First-principles data

* PtSi₃ (space group R3̄m): r2SCAN meta-GGA volume 18 Å³ per atom
* Ba₈Sc₂Cr₄Hf₅V₂As₂O₂₀ (space group P4/mmm): DFT (PBEsol) volume 15 Å³ per atom
* spinel CdCr2S4 (space group Fd-3m): r2SCAN meta-GGA volume 19 Å³ per atom [expt.: volume = 19.05 Å³/atom (diffraction)]
* TiTaN₃ (space group Cmcm): r2SCAN meta-GGA volume 12 Å³ per atom
* NiIr₂O₅ (space group Cmcm): r2SCAN+U volume 12 Å³ per atom
* YMnTe₃ (space group P4/nmm): r2SCAN+rVV10 volume 29 Å³ per atom
* HfN (space group P63/mmc), no spin: r2SCAN meta-GGA volume 12 Å³ per atom [expt.: HfN (Fm-3m): volume = 11.53 Å³/atom (diffraction)]
* AgSi₃As₅ (space group C2/m): r2SCAN+rVV10 volume 23 Å³ per atom
* HoCrO4 (space group I41/a): r2SCAN+U volume 12 Å³ per atom [expt.: volume = 11.74 Å³/atom (diffraction)]
* Ag₅SbPON (space group P1̄): r2SCAN+rVV10 volume 18 Å³ per atom
* Ga₂IrO₆ (space group P312): r2SCAN meta-GGA volume 10 Å³ per atom
* Ag₂Ir₂O₅ (space group P2/m): r2SCAN meta-GGA volume 12 Å³ per atom